C6H8I4N4Pb (C2/c): calculated and measured properties

Volume. Calculations give 17.01 Å³/atom with r2SCAN+rVV10. Experiment gives 17.26 Å³/atom (223 K, diffraction).